Computed values

r2SCAN gives Va$_{Zn}$[0] in ordered Mg$_{0.6}$Zn$_{0.4}$O in C2/m (30-atom cell, from the pure elements) (remark: doubtful: it includes the strain energy of another functional's geometry) a formation energy of 5.31 eV.

MACE-MPA-0 (machine-learned potential) gives ScVGe$_4$ in F222 a bulk modulus of 119 GPa.

WC gives ordered Hf$_{0.5}$Ti$_{0.5}$O$_2$ in I$\bar{4}$m2 a volume of 12.6 Å³/atom.

PBE+D3(BJ) gives Sb$_{Se}$ in ZrSeTe in P$\bar{6}$m2 (1 in 8) a lattice constant a of 3.815 Å, a lattice constant c of 12.97 Å, a mean distance from the doped site to its 3 nearest neighbours of 2.889 Å and a change in volume per atom of 2.441 %.

MACE-MPA-0 (machine-learned potential) predicts that zinc-blende AlAs in F-43m has a volume of 23.4 Å³/atom. As measured, AlAs (F-43m) has a volume of 22.67 Å³/atom (diffraction).

LDA predicts that a sheet of AlVSe2S2 in Pm (2 layers) (remark: doubtful) has a density of states within about 0.2 eV of the Fermi level of 0.414 states/eV per atom and a spin polarisation near the Fermi level of 29.50 %.

PET-OMat-S (machine-learned potential) predicts that the (001) surface of eta-AuSn4 in Ccce (6.6 Å film) has a surface energy of 0.39 J/m2.

PBEsol gives the (001) surface of MnP-type NiSi in Pnma (11.0 Å film) a surface energy of 2.13 J/m2.

PBE predicts that a 2D form of PbFI (under +1.5% of biaxial strain in its plane) has a lattice constant a of 4.279 Å and a height between the outermost atoms of 6.122 Å.

PET-OMAD-S (machine-learned potential) predicts that a (11$\bar{2}$0) slab of InPbTe$_2$ in R$\bar{3}$m (4.5 Å film) has a surface energy of 0.26 J/m2.

PBE+D3(BJ) predicts that a 2D form of copper monoselenide in P4/nmm (1 layer) has a mean distance to the nearest neighbour of 2.438 Å, a height between the outermost atoms of 3.270 Å and a lattice constant a of 3.617 Å.

PBEsol gives the (001) surface of MgGeO2 in Pnma (15.1 Å film) a surface energy of 0.53 J/m2.